DFT results

When FeCoB$_{2}$ in Pmn2$_{1}$, No. 31 (biaxially strained by -1.5% in the (010) plane) is calculated with r²SCAN, the atomic volume is 7.7 Å3/atom.
We ran r2SCAN+D3(BJ) on ordered TiS$_{0.5}$Se$_{0.75}$Te$_{0.75}$ in P3m1, No. 156 and found that its atomic volume is 23.1 Å3/atom.
When CaTeO$_{4}$ in P6$_{2}$22, No. 180 is calculated with MACE-MPA-0 (machine-learned potential) (remark: without LO-TO splitting), the highest-frequency Γ mode without LO–TO splitting is 795 cm-1.
When La$_{4}$O$_{4}$SSe in P2/m, No. 10 is calculated with GGA-PBEsol, the E$_{form}$ is -3.21 eV/atom.
We ran GGA-PBE on SrCd2Sb2 in P-3m1 and found that its atomic volume is 31.4 Å3/atom. As measured, it has a volume of 30.04 Å³/atom (diffraction).
We ran MS2 on ordered Hf$_{0.5}$Zr$_{0.5}$TaSi$_{2}$ in Pmm2, No. 25 (biaxially strained by +2% in the (001) plane) and found that its calculated band-gap energy is 0.00 eV.
When Ba$_{2}$RuNbO$_{6}$ in P4/mmm, No. 123 (biaxially strained by +3% in the (110) plane) is calculated with GGA-PBEsol, the density of states within about 0.2 eV of the Fermi energy is 0.317 states/eV per atom, the near-E$_{F}$ spin polarization is -16.89 %, the maximum local spin moment is 0.613 μ_B, the strain energy is 23.05 meV per atom and the average of the two in-plane principal stresses (tension taken as positive) is 9.057 GPa.
When ordered Sn$_{0.25}$Si$_{0.75}$O$_{2}$ in C2/m, No. 12 (biaxially strained by -2% in the (010) plane) is calculated with GGA-PBEsol, the strain energy is 11.14 meV per atom and the average of the two in-plane principal stresses (tension taken as positive) is -10.07 GPa.
We ran r²SCAN on TiMoH in Cm, No. 8 and found that its calculated band-gap energy is 0.00 eV.
When SiGe5N8 in Pm (-1.5% biaxial strain in the (001) plane) is calculated with HSE06@PBE, the calculated smallest direct gap is 4.183 eV.
We ran GGA-PBE on Ti$_{2}$NbTa$_{2}$C$_{5}$ in C2/m, No. 12 and found that its density of states within about 0.2 eV of the Fermi energy is 0.333 states/eV per atom.
When ordered Ge$_{0.25}$Si$_{0.75}$O$_{2}$ in C2, No. 5 (P = 4 GPa) is calculated with HSE06@PBE, the calculated smallest direct gap is 6.817 eV.
We ran Stillinger-Weber (force field) on zinc blende CdTe in F$\bar{4}$3m, No. 216 (ε$_{biax}$ = -3% in the (001) plane, all other strains zero) and found that its lowest optical phonon frequency at Γ (imaginary shown as negative) is 213.5 cm-1.
When B$_{3}$N$_{2}$P in Cm, No. 8 (+2.4% axial strain in the [010] direction) is calculated with GGA-PBEsol, the calculated band-gap energy is 1.22 eV.
When ordered ZnS$_{0.5}$Se$_{0.5}$ in P3m1, No. 156 (+1.5% axial strain in the [11$\bar{2}$0] direction) is calculated with GGA-PBEsol, the reciprocal of the direction-averaged inverse hole effective mass is 0.358 mₑ, the strain energy is 1.131 meV per atom and the uniaxial stress (tension positive) is 1.238 GPa.
When ordered CoGe$_{0.5}$Si$_{0.5}$ in Pmn2$_{1}$, No. 31 is calculated with GGA-PBEsol, the net magnetic moment μ is 0.13 μB/atom.
When HfTi3N4 in Pm-3m is calculated with GGA-PBEsol, the lattice parameter along the a axis is 4.297 Å, the mass density is 7.916 g/cc and the nearest-neighbor distance averaged over all atoms is 2.148 Å.
When ordered Ba$_{0.5}$Sr$_{0.5}$Si$_{2}$ in P2/m, No. 10 is calculated with DFT-LDA, the lowest optical phonon frequency at Γ (imaginary shown as negative) is 102.8 cm-1.
When Cs2MnNiI6 in P-3m1 is calculated with GGA-PBE, the maximum local spin moment is 4.302 μ_B.
We ran GGA-PBE on AlV in P-6m2 (+1.5% biaxial strain in the (0001) plane) and found that its atomic volume is 14.9 Å3/atom.
When FeAsCl in Pmn2$_{1}$, No. 31 (P = 5 GPa) is calculated with GGA-PBEsol, the calculated band-gap energy is 0.39 eV.
We ran r²SCAN on GeBiSb$_{3}$Se$_{7}$ in P3m1, No. 156 (remark: doubtful: the gap is so narrow that the bands may be inverted) and found that its reciprocal of the direction-averaged inverse hole effective mass is 0.129 mₑ.
We ran GGA-PBEsol on cubic CuRh$_{2}$O$_{4}$ (P = 6 GPa) and found that its lattice parameter along the a axis is 8.395 Å, its mass density is 7.484 g/cc, its nearest-neighbor distance averaged over all atoms is 1.978 Å, its shortest bond length from Cu to its first coordination sphere is 1.962 Å, its longest Cu bond length in the first coordination shell is 1.962 Å and its dilatation ΔV/V is -2.937 %.
When ScBN$_{2}$ in P3m1, No. 156 (P = 4 GPa) is calculated with GGA-PBEsol, the atomic volume is 9.7 Å3/atom.